## orthorhombic yttrium indium oxide
DFT (r2SCAN) results
static relative permittivity: 35
lab value: YInO3 (hexagonal, P63cm): static permittivity = 10 (298 K, impedance analysis)

## arsenic(III) oxide (As<sub>2</sub>O<sub>3</sub>) in P31c, at p = 2.5 GPa
DFT (PBEsol) results
remark: without LO-TO splitting
highest phonon wavenumber at q = 0 (without LO–TO splitting): 723 1/cm
lab value: As2O3 (P21/c) at ambient pressure: highest zone-centre phonon = 814 cm⁻¹ (Raman)

## Ca<sub>2</sub>Co<sub>3</sub>Au in R-3m
CHGNet 0.3.0 (machine-learned potential) results
lowest zone-centre optic mode frequency (negative when imaginary): -34.29 1/cm

## Cu3BiSe4 in C2/m
hybrid DFT (HSE06) results
enthalpy of formation: -0.2 eV atom⁻¹

## MgZnHfTiN<sub>4</sub> in P2/m
DFT (PBEsol) results
remark: doubtful
CBM effective mass: 0.50 mₑ

## IrSi<sub>2</sub> in P-62m
DFT (PBEsol) results
ρ: 10.10 g/cm³
average nearest-neighbor distance: 2.521 angstrom
cell length a: 6.908 angstrom
lattice parameter c: 2.965 angstrom
average Si-site bond length (first coordination sphere): 2.728 angstrom

## YCuS<sub>2</sub> in R-3m
DFT (r2SCAN) results
remark: without LO-TO splitting
highest phonon wavenumber at q = 0 (without LO–TO splitting): 422 1/cm

## Ga5Al3Sb8 in R3m
DFT (PBEsol) results
enthalpy of formation: -0.1 eV atom⁻¹

## SrAl<sub>2</sub>As<sub>2</sub> in P6<sub>3</sub>/mmc
PET-OMAD-S (machine-learned potential) results
compression modulus: 56 GPa

## NbWSeTe<sub>3</sub> in P3m1
r2SCAN-L results
remark: doubtful: it includes the strain energy of another functional's geometry
enthalpy of formation: -0.4 eV atom⁻¹

## Sc<sub>2</sub>SeP in R3m
DFT (PBEsol) results
enthalpy of formation: -1.7 eV atom⁻¹

## Ti<sub>3</sub>MoRu<sub>2</sub> in Cmmm
DFT (r2SCAN) results
density of electronic states g(E) within roughly 0.2 eV on either side of the Fermi level: 0.744 states/eV per atom

## copper bismuth oxide (Bi<sub>2</sub>CuO<sub>4</sub>) in P4/ncc
hybrid DFT (HSE06) results
remark: not the ground state
enthalpy of formation: -1.0 eV atom⁻¹

## Hf<sub>3</sub>Si<sub>3</sub>N<sub>8</sub> in R-3m
DFT (r2SCAN) results
harmonic mean of the directional hole effective masses: 0.652 mₑ

## Cu<sub>2</sub>SnTe<sub>3</sub> in Imm2, at p = 3 GPa
hybrid DFT (HSE06) results
remark: doubtful
theoretical band gap: 0.3 eV

## Cs2TeS2 in Cmc21
DFT (r2SCAN) results
V/N: 37 Å3/atom

## TiTaZn<sub>2</sub> in P4/mmm
MACE-MPA-0 (machine-learned potential) results
remark: without LO-TO splitting
highest phonon wavenumber at q = 0 (without LO–TO splitting): 218 1/cm

## CdI<sub>3</sub> in C2
AM05 results
theoretical band gap: 1.9 eV

## GaAl2Sb3 in C2221
DFT (PBEsol) results
Hill shear modulus: 29.54 GPa
modulus of elasticity (Hill average): 74.77 GPa
VRH Poisson's ratio: 0.266
empirically estimated Vickers hardness: 4.460 GPa
v<sub>L</sub> (polycrystal): 4.462 km s⁻¹

## Ba<sub>2</sub>IrNiO<sub>6</sub> in Fm-3m
DFT (PBEsol) results
compression modulus: 150 GPa

## Fe<sub>6</sub>Ni<sub>3</sub>SiGe<sub>2</sub> in Imm2
hybrid DFT (HSE06) results
theoretical band gap: 0.0 eV

## CaGaInS4 in P4/nbm
DFT (r2SCAN) results
CBM effective mass: 0.42 mₑ

## mercury(II) cyanamide (HgCN<sub>2</sub>) in I-42d
DFT (r2SCAN) results
lowest zone-centre optic mode frequency (negative when imaginary): 22.66 1/cm

## NiZn<sub>2</sub>Si in I4/mmm, lattice parameters set to NiCu<sub>2</sub>Si values
DFT (r2SCAN) results
density of electronic states g(E) within roughly 0.2 eV on either side of the Fermi level: 0.337 states/eV per atom
mean Fermi velocity ⟨v<sub>F</sub>⟩: 6.746 10⁵ m/s
largest local spin magnetic moment μ<sub>spin</sub>: 0.000 μ_B